According to DFT-r2SCAN, MoCu3 (P-1, #2) has a volume per atom of 12.6 A^3/atom.
According to the RPA on formation and cohesion (on r2SCAN's orbitals), InF3 (R-3c, #167) has an E_coh (RPA) of 3.85 eV/atom. When it is measured, the cohesive energy is 4.31 eV per atom (heats of formation).
According to DD-r2SCANH, Li2Ca2NdYF12 (P3, #143) (remark: 4f levels left out) has a calculated band gap of 13.55 eV.
According to r2SCAN+rVV10, PmP2O6Br (P2_1/c, #14) has a density of 3.97 g cm⁻³ and a formation energy with respect to competing phases of 29 meV/atom.
At the DFT-r2SCAN level, L10 NiPt (P4/mmm, #123) shows a maximum atomic magnetic moment μ_max of 0.97 μ_B, a magnetic polarization J of 0.57 T, a magnitude of the spin polarization at the Fermi level of 61 % and a ferromagnetic stabilization energy relative to the lowest competing magnetic order of 37 meV per magnetic atom. As measured, Ni0.5Pt0.5 (alloy, Fm-3m) has an ordered moment of 0.28 μB (for Ni, magnetic diffuse neutron scattering). As measured, NiPt (disordered, Fm-3m) has a saturation moment per atom of 0.25 μB (disordered, vibrating sample magnetometer).
According to r2SCAN+rVV10, AlSbO4 (P2/c, #13) (nonmagnetic calculation) has a density of 5.93 g cm⁻³ and a cohesive energy (E_coh) of 5.37 eV/atom.
According to r2SCAN+rVV10, CoPt2IrTe6 (P-31m, #162) has a ΔH_f of -0.18 eV/atom.
According to DFT-r2SCAN, Hf4TaBC4 (I4/m, #87) has a shear elastic modulus of 185 GPa and an E of 444 GPa.
According to DFT-r2SCAN, Hf6V2Ge (P6_3/mmc, #194) has a net magnetization of 0.00 μB/atom.
According to DFT-r2SCAN, Ta3CoB3 (Cmcm, #63) (remark: the magnetic order is undecided) has a maximum atomic magnetic moment μ_max of 0.58 μ_B, a magnetic polarization J of 0.00 T, a magnitude of the spin polarization at the Fermi level of 0.00 % and a ferromagnetic stabilization energy relative to the lowest competing magnetic order of -2 meV per magnetic atom.
According to DFT-r2SCAN, Ca2ZrO4 (P2_1/c, #14) has a ΔH_f of -3.44 eV/atom.
At the r2SCAN+DMFT at 600 K with a fixed double counting, paramagnetic level, BaTi2Bi2 (I4/mmm, #139) (double counting: fixed, bands: r2scan, kelvin: 600) shows a paramagnetic DMFT band gap of 0.0 eV, a DMFT long-time local moment along one axis in the paramagnetic state, maximum over sites of 0.62 μ_B and a maximum DMFT instantaneous local moment √⟨m_z²⟩ of 1.72 μ_B.
According to DFT-PBEsol, MgNi2Pd9Te2 (P4/mmm, #123) has a B_0 of 152 GPa.
According to r2SCAN+rVV10, Mn2InTiTe5 (P3m1, #156) has a ΔH_f of -0.53 eV/atom.
At the DFT-r2SCAN level, LiGdHfO4 (I-4m2, #119) shows a net magnetization of 0.00 μB/atom.
At the r2SCAN+rVV10 level, ScAlP2 (P3m1, #156) shows a ΔH_f of -1.19 eV/atom.